Calculated properties

[hybrid DFT (HSE06)] NO₂PbSb (Ima2, orthorhombic): formation energy per atom = -0.43 eV per atom
[DFT (r2SCAN)] AsCd₄CsP₂ (P4/mmm, tetragonal), cell parameters taken from CsMg₄P₂As (remark: without LO-TO splitting): highest-frequency Γ mode without LO–TO splitting = 267 cm⁻¹
[mBEEF] Ca₂Ga₄PdPtSn₂ (Amm2, orthorhombic): cell volume per atom = 21.1 Å³/atom
[DFT (r2SCAN)] MoP₃SiTa₃ (Amm2, orthorhombic): EPC constant λ = 0.191, electronic mean free path ℓ at 300 K = 10.88 nm
[BEEF-vdW] BeBiNa (P6₃/mmc, hexagonal): formation energy per atom = 0.05 eV per atom
[hybrid DFT (HSE06)] CCuLa₂Ni (P4/mmm, tetragonal) (remark: doubtful: a missing or small moment may come from starting with too little spin, or none): mean density of states in a window of roughly ±0.2 eV centred on EF = 0.670 states/eV per atom
[LAK] anatase O₂Ti (I4₁/amd, tetragonal): cell volume per atom = 11.7 Å³/atom [experiment: volume 11.37 Å³/atom (298 K, diffraction)]
[optPBE-vdW] AlMn (Pm3̄m, cubic), +1.6% equibiaxial strain in (110): lowest q = 0 optical phonon frequency ν_opt (minus sign if imaginary) = 297.0 cm⁻¹
[LC-ωPBE] CdMg₂Te₄Zn (I4̄2m, tetragonal): calculated band gap = 6.96 eV
[vdW-DF2] Ti2MoZn (Fm-3m): formation energy per atom = -0.14 eV per atom
[PBEsol0] Al₂O₆Sr₃ (I4/mmm, tetragonal), under an applied pressure of 6 GPa: calculated Eg^dir = 4.507 eV [experiment: Al2O6Sr3 (Pa-3) at ambient pressure: band gap 6.3 eV]
[SevenNet-l3i5 (machine-learned potential)] Ag₃GaIn₂O₆ (C2/m, monoclinic): lowest q = 0 optical phonon frequency ν_opt (minus sign if imaginary) = 54.22 cm⁻¹
[DFT-PBEsol] Ta₂V₄W₃ (P3̄m1, trigonal): formation energy per atom = -0.04 eV per atom
[SevenNet-0+D3(BJ) (machine-learned potential)] NbO₈TaY₂ (P2, monoclinic): cell volume per atom = 12.4 Å³/atom
[DFT (r2SCAN)] Al₅As₃Sb₂ (Imm2, orthorhombic): maximum first-shell bond length around aluminum = 2.662 Å
[hybrid DFT (HSE06)] C₄MoTa₂W (Amm2, orthorhombic): calculated band gap = 0.00 eV
[PET-OMat-S (machine-learned potential)] Cd₃S₂Sb₃Sc₃Se (Cm, monoclinic): lowest q = 0 optical phonon frequency ν_opt (minus sign if imaginary) = 15.66 cm⁻¹
[PET-MAD-S 1.6 (machine-learned potential)] Sr2Hf3S8 (C2/m): formation energy per atom = -2.04 eV per atom
[DFT (LDA)] Pb₃Se₄Sn₂Te (R3m, rhombohedral): cell volume per atom = 27.4 Å³/atom
[DFT (r2SCAN)] CsLi₂RbSe₂ (P4mm, tetragonal): formation energy per atom = -1.38 eV per atom
[DFT (r2SCAN)] NbZr (P4/nmm, tetragonal): resistivity ρ at 300 K = 46.7 μΩ-cm [experiment: Nb0.5Zr0.5 (alloy, Im-3m): resistivity 63 μΩ cm (polycrystal, 273 K, alloy wire)]
[DFT-PBEsol] C₃Nb₃Zr (R3m, rhombohedral), under an applied pressure of 1.5 GPa (remark: without LO-TO splitting): highest-frequency Γ mode without LO–TO splitting = 672 cm⁻¹
[rVV10] D019 Al₃Y: calculated band gap = 0.00 eV
[DFT-PBEsol] AlAs₂In₂N (I4̄m2, tetragonal): C44 = 42.25 GPa, νH = 0.312, Vickers hardness (empirical model) = 5.132 GPa, isotropic aggregate VP = 4.806 km/s, transverse acoustic velocity vT in polycrystalline form = 2.512 km/s, Debye temperature from elastic constants = 300.4 K